Calculations on HfSnO4 (Cmmm) (-2.4% uniaxial strain along [100]) with GW (G0W0 from PBEsol) yield a calculated band gap of 4.2 eV.
With DFT (LDA), we obtain for AuInAsCl (P3m1) (remark: doubtful) a mean magnitude of the group velocity on the Fermi surface of 3.916 10⁵ m/s.
Calculations on rhombohedral bismuth iron oxide (-1% uniaxial strain along [0001]) with DFT-PBEsol yield a mean lateral strain ε_lat of 0.182 %.
Calculations on In2Ga3AlP6 (Cm) (at 6 GPa) with DFT-r2SCAN yield a maximum distance from Al to its first-shell neighbors of 2.580 Å and a volume change of -7.178 %.
With DFT-r2SCAN, we obtain for Zr3Mo3C2N4 (P-3m1) a ρ of 7.626 g/cm^3, a ⟨d_NN⟩ of 2.245 Å, a unit cell dimension a of 3.094 Å, a length of lattice vector c of 16.85 Å and an avg. NN distance at the Zr site (6 neighbors) of 2.314 Å.
Calculations on κ-Fe3AlC (Pm-3m) with DFT-PBEsol yield a V/N of 10 Å3/atom.
With DFT-PBEsol, we obtain for a two-dimensional crystal of GeSb2SeTe3 (+3.6% uniaxial strain in its plane, at right angles to a shortest lattice vector) (remark: doubtful) an electron affinity χ of 5.4 eV.
Calculations on CoNi4Si10 (R-3m) (+0.75% uniaxial strain along [0001]) with rev-vdW-DF2 yield a density of states within about 0.4 eV of the Fermi energy of 0.245 states/eV per atom.
Calculations on RuCo2Si6 (P-3m1) with MACE-MPA-0 (machine-learned potential) (remark: without LO-TO splitting) yield a highest optical phonon frequency at Γ of 355 cm⁻¹.
With MACE-MPA-0 (machine-learned potential), we obtain for Pb3Ti2SnO9 (Cm) (-2% uniaxial strain along [001]) an E_strain of 1.498 meV per atom and an applied uniaxial stress (σ > 0 for tension) of -1.673 GPa.
With PBE+SOC, we obtain for VW3 (Cmmm) (+1% biaxial strain in the (001) plane, other dimensions held) a density of states within about 0.2 eV of the Fermi energy of 0.469 states/eV per atom.
Calculations on a two-dimensional crystal of germanium(II) selenide (GeSe) (+3% biaxial strain in its plane) with PET-OMAD-S (machine-learned potential) (remark: without LO-TO splitting) yield a highest optical phonon frequency at Γ of 239 cm⁻¹.
With DFT-PBEsol, we obtain for a sheet of CrOF a ⟨d_NN⟩ of 1.946 Å, a separation of the outermost nuclei along the surface normal of 4.193 Å, a unit cell dimension a of 2.968 Å, a lattice parameter b of 3.857 Å and an avg. NN distance at the F site (2 neighbors) of 1.934 Å.
Calculations on Ge5Si (Imm2) (-1% uniaxial strain along [100]) with Tersoff (force field) (remark: without LO-TO splitting) yield a highest optical phonon frequency at Γ of 428 cm⁻¹.
With PBE+D3(BJ), we obtain for ZrMoS4 (P-6m2) (-2.4% biaxial strain in the (0001) plane, other dimensions held) (remark: without LO-TO splitting) a highest optical phonon frequency at Γ of 441 cm⁻¹.
With DFT-PBEsol, we obtain for moly disilicide (MoSi2) (P6/mmm) a total DOS at the Fermi energy of 0.517 states/eV per atom and an energy per atom referenced to the P6222 structure of 643.0 meV per atom.
Calculations on CdSn4S5 (I4/mmm) with SevenNet-l3i5 (machine-learned potential) yield a V/N of 25 Å3/atom.
Calculations on MgZnSe2 (R3m) with DFT-PBEsol yield an average electron effective mass of 0.13 mₑ.
Calculations on Fe2Co2Pd3Ni (P2/m) (-1.6% biaxial strain in the (001) plane) with DFT-PBE yield a density of states within about 0.2 eV of the Fermi energy of 0.878 states/eV per atom, a spin polarisation of the electronic states near the Fermi level of -68.98 %, a highest spin magnetic moment among all atomic sites of 2.919 μB, an E_strain of 8.314 meV per atom and an average in-plane normal stress (+ tensile, − compressive) of -6.537 GPa.
Calculations on Cd4ZnHgTe6 (Pm) (+2.25% uniaxial strain along [010]) with DFT-PBEsol yield a V/N of 34 Å3/atom.
Calculations on Ba2HfPbO6 (P4/mmm) with DFT-PBEsol (remark: doubtful) yield a m_h* (harmonic average over directions) of 0.858 mₑ.
Calculations on Pb2ZrTiO6 (P4/mmm) with optB86b-vdW (remark: doubtful: it includes the strain energy of another functional's geometry) yield a formation energy per atom of -2.6 eV per atom.
Calculations on calcium dihydride (CaH2) (Fm-3m) with DFT-PBE yield an incompressibility of 44 GPa.
Calculations on W2TiReS8 (P3m1) (+2% uniaxial strain along [11-20]) with PBE+D3(BJ) yield a unit cell dimension a of 3.196 Å, a length of lattice vector c of 23.65 Å, a ρ of 6.724 g/cm^3, a ⟨d_NN⟩ of 2.398 Å, a shortest Ti–neighbor distance in the first coordination shell of 2.392 Å and a maximum distance from Ti to its first-shell neighbors of 2.417 Å.
With LDA (VWN), we obtain for AgIn (C2/m) (-1.5% biaxial strain in the (001) plane) a density of states within about 0.2 eV of the Fermi energy of 0.299 states/eV per atom and a mean magnitude of the group velocity on the Fermi surface of 12.23 10⁵ m/s.
With PET-OMat-S (machine-learned potential), we obtain for Li2NiTiS4 (P2/m) (-1% uniaxial strain along [001]) a V/N of 16 Å3/atom.
Calculations on Cs2TlSbBr6 (Fm-3m) with DFT-PBE yield a ρ of 4.153 g/cm^3, a ⟨d_NN⟩ of 3.136 Å, a unit cell dimension a of 11.97 Å and an avg. NN distance at the Sb site (6 neighbors) of 2.819 Å.
Experiment gives PbHfO3 (Pbam) a volume of 13.97 Å³/atom (diffraction). With PET-OMat-S (machine-learned potential), we obtain for lead hafnium oxide (PbHfO3) (I4/m) a V/N of 18 Å3/atom.
With PET-OMat-S (machine-learned potential), we obtain for ZrTaCN (R3m) (+4.5% biaxial strain in the (0001) plane) a V/N of 12 Å3/atom.
With DFT-PBE, we obtain for a sheet of Mg4I5Br3 (+4.5% biaxial strain in its plane) a ⟨d_NN⟩ of 2.859 Å, a separation of the outermost nuclei along the surface normal of 3.336 Å, a shortest Mg–neighbor distance in the first coordination shell of 2.765 Å and a maximum distance from Mg to its first-shell neighbors of 2.993 Å.
With DFT-PBE, we obtain for CdSnSSe (R3m) a formation energy per atom of -0.4 eV per atom.
With EDIP (force field), we obtain for elemental silicon-III (+1% biaxial strain in the (001) plane) a lowest optical phonon frequency at Γ (imaginary shown as negative) of 74.14 cm⁻¹.